Relaxed structures from a DFT study of Fe on Ta's site in SrBi2Ta2O9 (Cmc21)

They can include metastable forms and reference structures, such as a clean host or a free molecule. Learned potentials proposed many of the starting structures, and made any amorphous part.

A periodic cell (Bi16FeO72Sr8Ta15, charge -3, atomic moments summing to 4 μB), relaxed in r2SCAN with forces of up to 0.15 eV/Å left:
112
Lattice="0 0 -11.1166 0 11.1055 -5.5583 12.5713 -2.7764 0" pbc="T T T"
O 10.366 8.442 -15.575
O 1.689 8.348 -15.419
O 6.297 8.421 -15.121
O 12.546 3.911 -14.082
O 8.632 4.588 -14.102
O 3.957 7.327 -14.096
Ta 10.488 4.189 -14.019
Ta 2.111 6.928 -14.029
Sr 0.101 9.776 -13.995
Bi 5.023 3.958 -13.508
Bi 7.559 6.745 -13.521
Bi 5.026 9.533 -13.524
O 10.419 2.666 -12.797
O 10.377 8.208 -12.781
O 2.094 5.501 -12.719
O 1.692 2.739 -12.634
O 10.886 5.483 -12.609
O 1.686 8.27 -12.628
O 6.303 2.69 -12.325
O 6.276 5.449 -12.339
O 6.303 8.224 -12.337
O 8.629 0.987 -11.349
O 12.542 1.663 -11.326
O 3.971 3.787 -11.32
O 8.626 6.528 -11.345
O 12.533 7.179 -11.286
O 3.974 9.321 -11.331
Ta 2.121 9.74 -11.299
Ta 10.492 1.384 -11.243
Ta 2.106 4.129 -11.204
Sr 0.036 6.946 -11.214
Ta 10.482 6.932 -11.238
Sr 0.085 1.386 -11.133
Bi 7.533 4.327 -10.761
Bi 7.558 -1.193 -10.724
Bi 5.031 7.127 -10.74
Bi 4.907 1.578 -10.577
O 10.416 2.888 -10.011
O 10.432 8.431 -9.999
O 2.118 0.01 -9.944
O 1.684 2.869 -9.877
O 2.108 5.631 -9.94
O 10.856 0.088 -9.837
O 10.862 5.613 -9.829
O 1.668 8.367 -9.848
O 6.315 2.885 -9.551
O 6.288 5.659 -9.576
O 6.305 8.433 -9.554
O 6.264 0.09 -9.542
O 8.607 -0.946 -8.567
O 3.957 7.333 -8.557
O 12.45 -1.639 -8.538
Fe 2.144 1.428 -8.458
O 4.055 1.837 -8.545
O 12.547 3.883 -8.531
Ta 10.484 4.168 -8.456
O 8.626 4.552 -8.528
Ta 2.099 6.99 -8.471
Ta 10.498 -1.387 -8.45
Sr 0.059 4.123 -8.43
Sr 0.031 9.729 -8.445
Bi 7.568 1.173 -7.959
Bi 4.955 3.869 -7.969
Bi 7.548 6.716 -7.967
Bi 5.036 9.541 -7.951
O 10.42 2.651 -7.229
O 10.444 8.205 -7.239
O 2.06 -0.08 -7.102
O 2.114 5.539 -7.135
O 10.89 5.469 -7.054
O 1.662 8.296 -7.088
O 10.855 -0.074 -7.037
O 1.657 2.807 -7.03
O 6.281 -0.108 -6.767
O 6.314 2.675 -6.752
O 6.274 5.452 -6.755
O 6.297 8.205 -6.783
O 8.623 0.986 -5.768
O 3.974 3.778 -5.752
O 8.642 6.518 -5.789
O 3.968 9.32 -5.795
Sr 0.092 1.371 -5.727
Ta 10.489 1.384 -5.673
O 12.53 1.668 -5.719
Ta 2.107 4.111 -5.732
Sr 0.044 6.938 -5.658
Ta 10.489 6.94 -5.681
O 12.551 7.202 -5.739
Ta 2.121 9.739 -5.644
Bi 7.564 -1.199 -5.17
Bi 5.032 1.561 -5.201
Bi 7.534 4.339 -5.21
Bi 5.049 7.1 -5.213
O 10.408 2.897 -4.443
O 2.08 5.604 -4.363
O 2.113 0.037 -4.347
O 10.885 0.071 -4.273
O 1.692 2.821 -4.28
O 10.893 5.635 -4.273
O 6.281 0.104 -4.002
O 6.294 2.871 -3.997
O 6.282 5.647 -3.996
O 12.566 -1.642 -2.985
O 8.647 -0.99 -3.008
O 3.954 1.768 -2.997
Ta 10.501 -1.375 -2.901
Ta 2.099 1.399 -2.908
Sr 0.042 4.178 -2.882
Bi 7.536 1.221 -2.37
O 2.102 -0.051 -1.598
O 10.896 -0.085 -1.488
O 6.302 -0.137 -1.234

A periodic cell (Bi16FeO72Sr8Ta15, charge -1, atomic moments summing to 1.9 μB), relaxed in r2SCAN with forces of up to 0.16 eV/Å left:
112
Lattice="0 0 -11.1166 0 11.1055 -5.5583 12.5713 -2.7764 0" pbc="T T T"
O 10.494 8.41 -15.532
O 1.7 8.35 -15.42
O 6.294 8.428 -15.106
O 8.642 4.55 -14.132
O 0.009 6.68 -14.08
O 3.958 7.316 -14.118
Ta 10.5 4.185 -14.023
Ta 2.105 6.91 -14.026
Sr 0.056 9.771 -14.01
Bi 4.995 3.966 -13.501
Bi 7.534 6.761 -13.511
Bi 5.01 9.557 -13.519
O 10.467 2.678 -12.768
O 10.471 8.235 -12.767
O 2.124 5.487 -12.704
O 1.707 8.29 -12.652
O 1.689 2.742 -12.637
O 10.896 5.489 -12.629
O 6.256 2.655 -12.308
O 6.27 5.441 -12.332
O 6.29 8.231 -12.333
O 3.958 9.343 -11.352
O 8.633 1.001 -11.329
O 3.953 3.755 -11.336
O 0.014 4.402 -11.283
O 8.636 6.518 -11.339
O 12.569 7.179 -11.299
Ta 2.104 9.772 -11.326
Sr 0.047 1.38 -11.173
Ta 10.481 1.379 -11.246
Ta 2.094 4.112 -11.18
Sr 0.047 6.942 -11.218
Ta 10.485 6.928 -11.242
Bi 7.52 -1.204 -10.742
Bi 4.93 1.561 -10.703
Bi 7.494 4.331 -10.731
Bi 5.003 7.144 -10.737
O 10.462 2.863 -9.985
O 10.442 8.408 -9.979
O 2.07 0.055 -9.874
O 10.884 0.052 -9.851
O 2.128 5.613 -9.931
O 1.722 8.382 -9.876
O 1.73 2.792 -9.831
O 10.889 5.605 -9.85
O 6.257 0.101 -9.541
O 6.218 2.853 -9.52
O 6.245 5.646 -9.546
O 6.295 8.43 -9.548
O 8.63 4.55 -8.558
O 3.971 7.333 -8.553
Ta 10.491 -1.367 -8.464
O 8.645 -1.005 -8.55
O 0.053 1.181 -8.499
Fe 2.023 1.416 -8.483
O 3.744 1.688 -8.545
Ta 10.483 4.176 -8.465
O 0.011 6.7 -8.525
Ta 2.104 7.005 -8.466
Sr 0.042 9.727 -8.451
Sr 0.046 4.144 -8.443
Bi 7.524 1.217 -7.961
Bi 7.524 6.75 -7.964
Bi 4.976 3.996 -7.926
Bi 5.007 9.531 -7.941
O 2.081 -0.001 -7.155
O 10.457 2.682 -7.211
O 2.128 5.525 -7.156
O 10.455 8.233 -7.208
O 10.875 -0.059 -7.066
O 1.732 2.742 -7.107
O 10.89 5.49 -7.069
O 1.728 8.318 -7.077
O 6.274 -0.102 -6.769
O 6.26 2.658 -6.778
O 6.258 5.438 -6.782
O 6.293 8.227 -6.766
O 8.628 1.008 -5.776
O 3.972 3.787 -5.751
Ta 2.099 4.098 -5.75
O 0.005 4.398 -5.77
O 8.639 6.543 -5.774
O 0.009 9.961 -5.756
Sr 0.06 1.377 -5.731
Ta 10.482 1.378 -5.684
Sr 0.051 6.929 -5.673
Ta 10.491 6.927 -5.689
O 3.96 9.361 -5.748
Ta 2.105 9.762 -5.609
Bi 7.542 -1.201 -5.171
Bi 5.003 1.568 -5.178
Bi 7.538 4.343 -5.164
Bi 5.005 7.126 -5.162
O 2.119 0.044 -4.356
O 10.473 2.86 -4.425
O 2.106 5.587 -4.385
O 10.89 0.051 -4.297
O 1.698 2.808 -4.306
O 10.903 5.604 -4.294
O 6.267 0.102 -3.987
O 6.29 2.871 -3.983
O 6.272 5.658 -3.995
O 8.639 -0.987 -2.998
O 0.003 1.138 -2.975
O 3.948 1.783 -2.989
Ta 10.492 -1.374 -2.905
Ta 2.092 1.4 -2.902
Sr 0.031 4.166 -2.89
Bi 7.518 1.217 -2.389
O 2.118 -0.033 -1.575
O 10.895 -0.063 -1.506
O 6.263 -0.107 -1.207

A periodic cell (Bi16FeO72Sr8Ta15, charge -1, atomic moments summing to 3.9 μB), relaxed in r2SCAN with forces of up to 0.25 eV/Å left:
112
Lattice="0 0 -11.1166 0 11.1055 -5.5583 12.5713 -2.7764 0" pbc="T T T"
O 10.513 8.413 -15.527
O 1.694 8.358 -15.419
O 6.289 8.44 -15.103
O 12.569 3.908 -14.082
O 8.637 4.567 -14.131
O 3.955 7.328 -14.118
Ta 10.495 4.188 -14.022
Ta 2.103 6.927 -14.026
Sr 0.07 9.769 -13.999
Bi 5.007 3.979 -13.508
Bi 7.542 6.767 -13.508
Bi 5.012 9.552 -13.513
O 10.437 2.683 -12.773
O 10.486 8.241 -12.761
O 2.125 5.481 -12.735
O 1.69 2.737 -12.644
O 10.887 5.494 -12.627
O 1.701 8.269 -12.635
O 6.258 2.655 -12.31
O 6.279 5.444 -12.328
O 6.293 8.233 -12.33
O 8.636 0.992 -11.333
Ta 10.489 1.382 -11.251
O 12.567 1.657 -11.326
O 3.955 3.759 -11.347
O 8.634 6.521 -11.333
O 12.562 7.165 -11.268
O 3.971 9.312 -11.318
Ta 2.119 9.741 -11.293
Sr 0.056 1.376 -11.179
Ta 2.096 4.133 -11.209
Sr 0.03 6.947 -11.214
Ta 10.487 6.93 -11.238
Bi 7.522 -1.2 -10.745
Bi 4.951 1.559 -10.727
Bi 7.512 4.333 -10.723
Bi 5.012 7.141 -10.737
O 10.45 2.859 -9.985
O 2.131 5.623 -9.951
O 10.433 8.408 -9.975
O 2.068 0.046 -9.933
O 10.895 0.052 -9.851
O 1.676 2.842 -9.877
O 1.701 8.365 -9.857
O 10.869 5.597 -9.845
O 6.259 0.105 -9.54
O 6.214 2.854 -9.522
O 6.252 5.637 -9.531
O 6.308 8.419 -9.544
Ta 10.496 -1.361 -8.462
O 8.653 -1.013 -8.545
O 0.07 1.173 -8.49
Fe 2.016 1.427 -8.471
O 3.73 1.707 -8.547
Ta 10.477 4.168 -8.461
O 8.618 4.534 -8.549
O -0.001 6.684 -8.518
Ta 2.104 6.988 -8.466
O 3.971 7.325 -8.546
Sr 0.029 9.719 -8.453
Sr 0.047 4.149 -8.438
Bi 7.526 1.228 -7.957
Bi 7.542 6.757 -7.96
Bi 5.017 9.525 -7.952
Bi 4.998 4.018 -7.934
O 10.441 2.674 -7.208
O 2.133 5.505 -7.166
O 10.443 8.232 -7.208
O 2.083 -0.084 -7.145
O 10.886 -0.057 -7.066
O 1.7 2.762 -7.076
O 10.871 5.484 -7.067
O 1.711 8.296 -7.078
O 6.273 -0.095 -6.768
O 6.264 2.667 -6.782
O 6.266 5.448 -6.777
O 6.305 8.231 -6.766
O 8.628 0.996 -5.777
O 8.638 6.553 -5.765
O 3.963 9.337 -5.768
O 0.001 9.952 -5.782
Sr 0.062 1.37 -5.721
Ta 10.485 1.38 -5.679
O 12.563 1.644 -5.742
O 3.978 3.795 -5.739
Ta 2.108 4.115 -5.727
Sr 0.037 6.933 -5.673
Ta 10.497 6.931 -5.686
Ta 2.108 9.741 -5.637
Bi 7.55 -1.198 -5.172
Bi 5.018 1.574 -5.17
Bi 7.554 4.357 -5.158
Bi 5.011 7.133 -5.165
O 2.131 0.045 -4.366
O 10.449 2.865 -4.424
O 2.1 5.606 -4.394
O 10.887 0.046 -4.297
O 1.702 2.808 -4.304
O 10.9 5.607 -4.294
O 6.272 0.098 -3.985
O 6.303 2.875 -3.981
O 6.279 5.665 -3.991
O 8.636 -0.984 -2.993
O 0.003 1.13 -2.976
O 3.952 1.783 -2.982
Ta 10.49 -1.374 -2.904
Ta 2.097 1.399 -2.902
Sr 0.027 4.171 -2.896
Bi 7.529 1.214 -2.39
O 2.13 -0.053 -1.6
O 10.895 -0.064 -1.508
O 6.256 -0.099 -1.202

A periodic cell (Bi16FeO72Sr8Ta15, charge +1, atomic moments summing to 3.7 μB), relaxed in r2SCAN with forces of up to 0.21 eV/Å left:
112
Lattice="0 0 -11.1166 0 11.1055 -5.5583 12.5713 -2.7764 0" pbc="T T T"
O 10.54 8.387 -15.5
O 1.704 8.349 -15.415
O 6.305 8.429 -15.102
O 8.643 4.509 -14.144
O 0.033 6.684 -14.07
O 3.953 7.307 -14.136
Ta 10.495 4.182 -14.019
Ta 2.097 6.943 -13.989
Sr 0.025 9.765 -13.994
Bi 4.999 3.989 -13.518
Bi 7.518 6.78 -13.52
Bi 5.025 9.572 -13.524
O 10.497 2.693 -12.739
O 2.138 5.474 -12.703
O 10.472 8.247 -12.744
O 1.705 2.741 -12.633
O 10.886 5.494 -12.633
O 1.724 8.297 -12.646
O 6.272 2.669 -12.33
O 6.262 5.455 -12.331
O 6.295 8.243 -12.334
O 3.954 9.365 -11.357
O 8.619 1.021 -11.325
O 3.959 3.742 -11.324
O 0.029 4.369 -11.257
O 8.627 6.527 -11.322
Ta 2.099 9.757 -11.274
O 0.009 9.947 -11.306
Sr 0.019 1.392 -11.194
Ta 10.465 1.373 -11.242
Ta 2.105 4.118 -11.188
Sr 0.024 6.93 -11.212
Ta 10.474 6.923 -11.236
Bi 7.517 -1.203 -10.759
Bi 5.012 1.561 -10.794
Bi 5.007 7.144 -10.752
Bi 7.51 4.353 -10.741
O 10.491 2.843 -9.954
O 10.464 8.39 -9.955
O 10.856 0.03 -9.85
O 2.012 0.069 -9.851
O 2.133 5.603 -9.93
O 10.889 5.591 -9.852
O 1.736 8.384 -9.88
O 1.73 2.753 -9.818
O 6.296 8.431 -9.553
O 6.254 0.105 -9.549
O 6.235 2.844 -9.527
O 6.24 5.643 -9.54
O 8.605 -1.045 -8.555
O 3.725 1.628 -8.559
O 8.625 4.54 -8.556
O 3.97 7.338 -8.558
Ta 10.436 -1.369 -8.459
O 0.04 1.201 -8.476
Fe 2.005 1.397 -8.459
Sr 0.021 4.153 -8.466
Ta 10.472 4.176 -8.463
O 0.033 6.722 -8.507
Ta 2.112 6.982 -8.457
Sr 0.025 9.728 -8.451
Bi 7.504 1.247 -7.985
Bi 5.024 4.051 -7.956
Bi 7.523 6.781 -7.969
Bi 5.019 9.543 -7.971
O 2.063 0.007 -7.191
O 1.768 2.659 -7.17
O 10.481 2.701 -7.181
O 2.154 5.479 -7.183
O 10.458 8.253 -7.178
O 10.843 -0.057 -7.074
O 10.881 5.503 -7.069
O 1.757 8.304 -7.056
O 6.265 -0.079 -6.777
O 6.258 2.674 -6.793
O 6.251 5.461 -6.784
O 6.298 8.255 -6.771
O 3.953 3.757 -5.788
O 0.046 4.337 -5.832
O 8.625 6.566 -5.763
O 0.02 9.949 -5.763
O 8.615 1.038 -5.749
Sr 0.026 1.369 -5.7
Ta 10.46 1.367 -5.683
Ta 2.1 4.158 -5.683
Sr 0.02 6.925 -5.673
Ta 10.475 6.921 -5.686
O 3.96 9.391 -5.704
Ta 2.099 9.74 -5.622
Bi 7.534 -1.197 -5.184
Bi 5.007 1.57 -5.18
Bi 7.536 4.343 -5.166
Bi 5.011 7.146 -5.157
O 2.117 0.055 -4.369
O 10.55 2.829 -4.404
O 2.111 5.577 -4.392
O 10.896 0.039 -4.306
O 1.706 2.794 -4.33
O 10.9 5.588 -4.299
O 6.256 0.091 -3.982
O 6.288 2.874 -3.989
O 6.263 5.657 -3.997
O 8.634 -0.989 -3.001
O 0.011 1.147 -2.954
O 3.948 1.787 -2.994
Ta 10.482 -1.374 -2.902
Ta 2.095 1.404 -2.888
Sr 0.011 4.162 -2.873
Bi 7.529 1.218 -2.423
O 2.136 -0.04 -1.571
O 10.881 -0.049 -1.509
O 6.246 -0.071 -1.207

A periodic cell (Bi16FeO72Sr8Ta15, charge +3, atomic moments summing to 3.7 μB), relaxed in r2SCAN with forces of up to 0.48 eV/Å left:
112
Lattice="0 0 -11.1166 0 11.1055 -5.5583 12.5713 -2.7764 0" pbc="T T T"
O 10.499 8.389 -15.468
O 1.686 8.356 -15.423
O 6.304 8.441 -15.101
O 8.626 4.504 -14.121
O 0.035 6.705 -14.085
Sr 12.541 6.955 -14.054
O 3.945 7.403 -14.128
Ta 10.479 4.176 -14.021
Ta 2.07 6.992 -14.017
Bi 5.007 4.031 -13.562
Bi 7.523 6.78 -13.543
Bi 5.048 9.56 -13.504
O 10.542 2.722 -12.698
O 2.116 5.519 -12.686
O 10.493 8.289 -12.729
O 1.723 2.758 -12.639
O 10.899 5.523 -12.644
O 1.717 8.318 -12.65
O 6.291 2.688 -12.376
O 6.269 5.483 -12.317
O 6.309 8.236 -12.321
O 3.928 9.443 -11.512
O 3.976 3.803 -11.401
O 0.136 10.06 -11.441
O 8.603 1.054 -11.298
O 8.643 6.56 -11.288
Ta 10.462 6.926 -11.255
Sr 12.568 -1.372 -11.25
Ta 10.437 1.366 -11.237
Sr 12.569 4.092 -11.23
Ta 2.13 4.185 -11.249
O 0.065 4.311 -11.206
Ta 2.054 9.652 -11.153
Bi 5.061 1.556 -10.961
Bi 7.467 -1.177 -10.799
Bi 5.047 7.072 -10.756
Bi 7.525 4.327 -10.731
O 2.013 0.098 -9.856
O 10.524 2.831 -9.934
O 2.155 5.591 -9.903
O 10.979 5.608 -9.888
O 1.722 8.356 -9.856
O 10.539 8.376 -9.945
O 10.834 0.005 -9.848
O 1.9 2.712 -9.809
O 6.198 0.114 -9.571
O 6.213 2.841 -9.564
O 6.282 8.432 -9.566
O 6.244 5.63 -9.531
Fe 1.798 1.458 -8.557
O 8.65 4.571 -8.608
Ta 10.327 -1.349 -8.464
O 8.524 -1.06 -8.52
O 0.068 1.178 -8.514
Sr 12.568 1.401 -8.471
Ta 10.493 4.2 -8.475
O 0.056 6.717 -8.485
O 3.966 7.349 -8.546
Ta 2.117 6.936 -8.393
Sr 0.002 9.753 -8.39
Bi 7.45 1.287 -8.031
Bi 5.05 4.135 -7.951
Bi 5.003 9.529 -8.011
Bi 7.559 6.817 -7.947
O 3.491 0.648 -7.712
O 2.26 0.126 -7.26
O 1.752 2.658 -7.234
O 10.49 2.745 -7.165
O 2.186 5.476 -7.15
O 10.457 8.288 -7.16
O 10.837 -0.036 -7.103
O 10.866 5.536 -7.088
O 1.755 8.315 -7.049
O 6.247 -0.074 -6.799
O 6.227 2.684 -6.832
O 6.259 5.495 -6.792
O 6.307 8.302 -6.767
O 8.599 1.059 -5.761
O 3.95 3.747 -5.786
O 0.061 4.35 -5.809
O 8.611 6.585 -5.79
Sr 12.547 -1.345 -5.672
Ta 10.434 1.382 -5.703
Ta 2.1 4.155 -5.656
Sr 12.557 4.156 -5.681
Ta 10.47 6.944 -5.682
O 12.568 7.185 -5.748
O 3.95 9.385 -5.689
Ta 2.102 9.758 -5.634
Bi 7.532 -1.204 -5.195
Bi 4.983 1.596 -5.199
Bi 7.55 4.363 -5.162
Bi 4.984 7.185 -5.166
O 2.162 0.041 -4.37
O 10.523 2.819 -4.377
O 2.155 5.566 -4.36
O 10.868 0.042 -4.321
O 1.713 2.769 -4.342
O 10.858 5.58 -4.307
O 6.253 0.086 -3.988
O 6.314 2.871 -4
O 6.266 5.675 -3.995
O 8.617 -1.019 -3.021
O 3.959 1.818 -2.977
Ta 10.471 -1.365 -2.915
O 0.018 1.177 -2.94
Ta 2.107 1.417 -2.884
Sr 12.564 1.387 -2.892
Bi 7.529 1.236 -2.512
O 2.131 -0.035 -1.575
O 10.851 -0.022 -1.525
O 6.224 -0.007 -1.22

A periodic cell (Bi16FeO72Sr8Ta15, charge -2, atomic moments summing to 4.9 μB), relaxed in r2SCAN with forces of up to 0.15 eV/Å left:
112
Lattice="0 0 -11.1166 0 11.1055 -5.5583 12.5713 -2.7764 0" pbc="T T T"
O 10.373 8.436 -15.569
O 1.697 8.359 -15.417
O 6.301 8.419 -15.115
O 12.563 3.915 -14.085
O 8.633 4.569 -14.101
O 3.954 7.322 -14.1
Ta 10.486 4.189 -14.017
Ta 2.108 6.925 -14.023
Sr 0.072 9.771 -13.993
Bi 5.022 3.964 -13.511
Bi 7.554 6.747 -13.521
Bi 5.029 9.533 -13.525
O 10.445 2.671 -12.788
O 10.377 8.207 -12.778
O 2.102 5.487 -12.725
O 1.694 2.736 -12.631
O 10.889 5.485 -12.613
O 1.694 8.275 -12.632
O 6.292 2.682 -12.322
O 6.274 5.448 -12.336
O 6.303 8.224 -12.334
O 8.626 1.001 -11.345
O 12.557 1.648 -11.309
O 3.962 3.783 -11.326
O 8.626 6.524 -11.332
O 12.545 7.189 -11.301
O 3.962 9.326 -11.334
Ta 2.115 9.745 -11.294
Ta 10.484 1.383 -11.238
Ta 2.103 4.129 -11.192
Sr 0.028 6.941 -11.212
Ta 10.478 6.931 -11.236
Sr 0.057 1.39 -11.135
Bi 7.53 4.33 -10.756
Bi 7.558 -1.198 -10.721
Bi 5.03 7.122 -10.739
Bi 4.937 1.573 -10.623
O 10.431 2.885 -10.004
O 10.442 8.428 -9.995
O 2.121 0.048 -9.936
O 1.699 2.841 -9.859
O 2.118 5.63 -9.947
O 1.679 8.374 -9.858
O 10.851 0.082 -9.839
O 10.874 5.612 -9.833
O 6.278 5.652 -9.567
O 6.303 8.431 -9.553
O 6.263 0.092 -9.543
O 6.303 2.878 -9.547
O 8.605 -0.954 -8.566
O 4.016 1.817 -8.552
O 3.953 7.332 -8.559
O 12.457 -1.636 -8.527
O 12.561 3.89 -8.529
Ta 10.484 4.172 -8.455
O 8.629 4.555 -8.534
Ta 2.097 6.993 -8.463
Ta 10.494 -1.389 -8.449
Fe 2.168 1.425 -8.444
Sr 0.04 4.124 -8.428
Sr 0.026 9.733 -8.441
Bi 7.563 1.176 -7.962
Bi 4.972 3.901 -7.968
Bi 7.544 6.727 -7.966
Bi 5.034 9.543 -7.951
O 10.431 2.66 -7.222
O 2.119 5.52 -7.153
O 10.451 8.21 -7.234
O 2.082 -0.067 -7.137
O 1.687 2.771 -7.06
O 10.896 5.475 -7.057
O 1.681 8.301 -7.08
O 10.843 -0.072 -7.04
O 6.278 -0.105 -6.767
O 6.305 2.674 -6.757
O 6.27 5.447 -6.763
O 6.296 8.21 -6.779
O 8.619 1.001 -5.759
O 3.966 3.779 -5.756
O 8.639 6.519 -5.794
O 3.959 9.334 -5.78
Sr 0.063 1.38 -5.721
Ta 10.48 1.382 -5.674
O 12.548 1.649 -5.74
Ta 2.104 4.113 -5.729
Sr 0.036 6.934 -5.655
Ta 10.484 6.938 -5.681
O 12.558 7.205 -5.733
Ta 2.115 9.747 -5.632
Bi 7.556 -1.203 -5.169
Bi 5.033 1.558 -5.197
Bi 7.531 4.334 -5.207
Bi 5.045 7.104 -5.206
O 2.114 0.045 -4.362
O 10.437 2.888 -4.436
O 2.094 5.605 -4.383
O 10.885 0.067 -4.277
O 1.693 2.819 -4.29
O 10.889 5.628 -4.277
O 6.274 0.098 -3.996
O 6.293 2.869 -3.994
O 6.281 5.647 -3.999
O 8.641 -0.996 -3.006
O -0.001 1.14 -2.981
O 3.947 1.772 -2.996
Ta 10.494 -1.373 -2.9
Ta 2.096 1.402 -2.899
Sr 0.028 4.177 -2.878
Bi 7.53 1.221 -2.38
O 2.106 -0.056 -1.604
O 10.89 -0.079 -1.491
O 6.292 -0.125 -1.224

A periodic cell (Bi16FeO72Sr8Ta15, atomic moments summing to 2.8 μB), relaxed in r2SCAN with forces of up to 0.30 eV/Å left:
112
Lattice="0 0 -11.1166 0 11.1055 -5.5583 12.5713 -2.7764 0" pbc="T T T"
O 10.503 8.396 -15.519
O 1.707 8.35 -15.414
O 6.299 8.43 -15.106
O 8.641 4.535 -14.135
O 0.019 6.677 -14.082
O 3.954 7.306 -14.12
Ta 10.498 4.185 -14.021
Ta 2.101 6.927 -14.01
Sr 0.038 9.775 -14.012
Bi 5.005 3.985 -13.519
Bi 7.532 6.771 -13.516
Bi 5.021 9.561 -13.528
O 10.486 2.685 -12.754
O 10.472 8.238 -12.753
O 2.124 5.483 -12.692
O 1.71 8.299 -12.656
O 1.696 2.741 -12.631
O 10.894 5.493 -12.63
O 6.261 2.658 -12.323
O 6.269 5.451 -12.331
O 6.293 8.238 -12.335
O 3.951 9.348 -11.356
O 8.625 1.01 -11.329
O 3.955 3.754 -11.337
O 0.022 4.38 -11.258
O 8.631 6.519 -11.328
Ta 2.099 9.763 -11.299
O 0.003 9.954 -11.295
Sr 0.034 1.38 -11.174
Ta 10.473 1.374 -11.244
Ta 2.103 4.121 -11.186
Sr 0.034 6.931 -11.216
Ta 10.48 6.927 -11.239
Bi 4.99 1.548 -10.771
Bi 7.527 -1.207 -10.75
Bi 7.512 4.344 -10.733
Bi 5.007 7.148 -10.748
O 10.474 2.852 -9.972
O 10.449 8.398 -9.967
O 10.865 0.04 -9.851
O 2.054 0.072 -9.853
O 2.139 5.602 -9.923
O 10.89 5.596 -9.852
O 1.731 8.383 -9.885
O 1.733 2.761 -9.81
O 6.295 8.428 -9.551
O 6.257 0.103 -9.549
O 6.223 2.844 -9.528
O 6.241 5.639 -9.537
O 8.626 -1.031 -8.55
O 8.626 4.545 -8.563
Ta 10.471 -1.369 -8.462
O 0.036 1.179 -8.493
Fe 2.007 1.42 -8.455
O 3.72 1.665 -8.529
Ta 10.478 4.176 -8.464
O 0.021 6.709 -8.52
Ta 2.106 6.997 -8.457
O 3.969 7.337 -8.549
Sr 0.03 4.145 -8.448
Sr 0.031 9.727 -8.446
Bi 7.52 1.231 -7.97
Bi 7.531 6.77 -7.965
Bi 5.008 9.535 -7.953
Bi 5.012 4.028 -7.95
O 2.071 0.019 -7.18
O 10.465 2.69 -7.198
O 2.138 5.498 -7.172
O 10.454 8.24 -7.196
O 10.855 -0.056 -7.07
O 1.719 2.697 -7.142
O 10.883 5.493 -7.071
O 1.742 8.314 -7.061
O 6.269 -0.092 -6.776
O 6.263 2.667 -6.791
O 6.258 5.45 -6.786
O 6.298 8.243 -6.768
O 8.618 1.02 -5.762
O 3.962 3.771 -5.768
O 0.019 4.376 -5.788
O 8.631 6.551 -5.773
O 0.011 9.956 -5.76
Sr 0.034 1.381 -5.724
Ta 10.471 1.374 -5.683
Ta 2.105 4.129 -5.717
Sr 0.034 6.926 -5.674
Ta 10.487 6.926 -5.687
O 3.959 9.372 -5.736
Ta 2.104 9.759 -5.61
Bi 7.541 -1.198 -5.18
Bi 5.011 1.571 -5.181
Bi 7.546 4.35 -5.165
Bi 5.007 7.138 -5.165
O 2.126 0.049 -4.367
O 10.496 2.847 -4.414
O 2.118 5.575 -4.39
O 10.887 0.043 -4.301
O 1.706 2.796 -4.322
O 10.901 5.595 -4.298
O 6.266 0.097 -3.986
O 6.293 2.875 -3.987
O 6.271 5.66 -3.997
O 8.633 -0.989 -2.992
O 0.006 1.142 -2.969
O 3.948 1.785 -2.986
Ta 10.485 -1.375 -2.903
Ta 2.096 1.403 -2.893
Sr 0.02 4.16 -2.886
Bi 7.528 1.213 -2.411
O 2.129 -0.033 -1.569
O 10.891 -0.058 -1.507
O 6.25 -0.081 -1.2
